Simulation summary

LAK run on rhombohedral Ga2Al2NAs3 [R3m] finished: computed VBM–CBM gap = 0.00 eV
PBE run on HfZr3O8 [I4/mmm] (remark: doubtful) finished: hole effective mass (harmonic mean over directions) = 0.902 m_e
revPBE run on TiW2 [Fmmm] finished: DOS within ~0.2 eV of EF = 0.976 states/eV per atom, average band velocity magnitude at EF = 4.596 10⁵ m/s
PBE+D3(BJ) run on CuPt-ordered InGaP2, +3% equibiaxial strain in (0001), other strain components zero (remark: without LO-TO splitting) finished: top zone-centre optical mode = 333 cm⁻¹; vs experimental value: unstrained InGaP2 (alloy, F-43m): highest zone-centre phonon 372 cm⁻¹ (infrared transmission)
PET-OMat-S (machine-learned potential) run on orthorhombic Ti3MoAl8 [Imm2], ε_[100] = -3%, uniaxial finished: mean atomic volume = 15.6 A^3/atom
PBE run on monoclinic Sr2Pd2In [C2/c], +1.6% strain along the [001] axis, no transverse cell relaxation finished: computed VBM–CBM gap = 0.00 eV
SCAN run on orthorhombic hafnium germanate [Cmmm] finished: hole effective mass (harmonic mean over directions) = 1.631 m_e
SevenNet-0 (machine-learned potential) run on tetragonal Fe2PtPd [I4/mmm] finished: formation energy from the elements = -0.17 eV/atom